Calculated properties

Q: What does r2SCAN+U give for TlPdCrF6 (space group F-43m)?
A: The net magnetic moment μ is 0.56 μB/atom.

Task: estimate the r2SCAN+U result for Mg2Cr(PO4)2 (space group P-1).
Answer: highest magnetic moment on any atom 3.06 Bohr magnetons, net magnetization 0.00 T and energetic preference for ferromagnetism over the lowest-lying alternative ordering -8 meV per magnetic atom

Q: What does r2SCAN+rVV10 give for NiTcO3 (space group R32)?
A: The calculated Eg (direct) is 1.59 eV.

Q: What does r2SCAN linear response, Monte Carlo give for Sr3Fe2O5Cl2 (space group I4/mmm)?
A: The linear-response Néel temperature TN is 552 K.
As measured, Sr3Fe2O5Cl2 (I4/mmm) has a Néel temperature of 590 K (by neutron diffraction, on a powder).

Q: What does r2SCAN+rVV10 give for Mn2Fe6O11 (space group P1)?
A: The density is 5.25 g/cm³, the signed distance to the hull of all other phases (positive above) is 102 meV per atom and the E_coh is 5.27 eV per atom.

Task: estimate the a fit to the RPA's screening (on r2SCAN's bands) result for wurtzite magnesium telluride.
Answer: range-separation parameter 1.09 Å⁻¹

Task: estimate the r2SCAN+U+rVV10 result for VTcCl6 (space group P-1).
Answer: heat of formation -1.17 eV per atom

Q: What does r2SCAN give for MnOsP (space group P-6)?
A: The atomic volume is 13.5 A^3/atom.

Task: estimate the r2SCAN result for Ag2TaNbO6 (space group P2_1/c).
Answer: atomic volume 12.1 A^3/atom

Q: What does r2SCAN give for Zr4RhSi4 (space group C2/m)?
A: The atomic volume is 17.1 A^3/atom.

Q: What does rev-vdW-DF2 give for CsTaCl6 (space group R-3)?
A: The net magnetic moment μ is 0.00 μB/atom.

Q: What does G₀W₀@r2SCAN give for tin monosulfide (SnS) (space group Pmn2_1)?
A: The minimum direct G0W0 band gap (r2SCAN starting point) is 1.45 eV and the difference between the direct and fundamental band gaps (G0W0 from r2SCAN) is 0.02 eV.
As measured, SnS (orthorhombic puckered-layer (Pmcn), Pnma) has a smallest direct gap of 1.28 eV (300 K, polarized reflection/transmission).

Task: estimate the r2SCAN result for HgHfCl6 (space group R-3).
Answer: r2SCAN high-frequency relative permittivity 4.19

Task: estimate the r2SCAN+D4 result for C3H3O2Br (space group Cmc21).
Answer: calculated bandgap energy 3.23 eV

Task: estimate the r2SCAN result for CaHgIn (space group P63/mmc).
Answer: calculated bandgap energy 0.00 eV

Task: estimate the r2SCAN result for BaLu2S4 (space group Cmcm).
Answer: r2SCAN high-frequency relative permittivity 5.75